DFT results

HSE06+D3 run on 3R-InSe, under biaxial strain of -1.2% in the (10-10) plane finished: cell parameter a = 4.033 Å, unit-cell parameter c = 25.39 Å, calculated density = 5.447 g/cm^3, mean nearest-neighbour distance = 2.633 Å, smallest first-neighbour distance of selenium = 2.632 Å, maximum distance from Se to its first-shell neighbors = 2.640 Å; vs measured: unstrained InSe (gamma polytype, rhombohedral, R3m): a = 4.002, c = 24.961 Å (X-ray diffraction); unstrained InSe (rhombohedral, R3m): density = 5.59 g/cm³
r2SCAN meta-GGA run on RhNiAl2 (Pmma) finished: cell parameter a = 4.157 Å, length of lattice vector b = 2.902 Å, unit-cell parameter c = 8.316 Å, calculated density = 7.136 g/cm^3, mean nearest-neighbour distance = 2.499 Å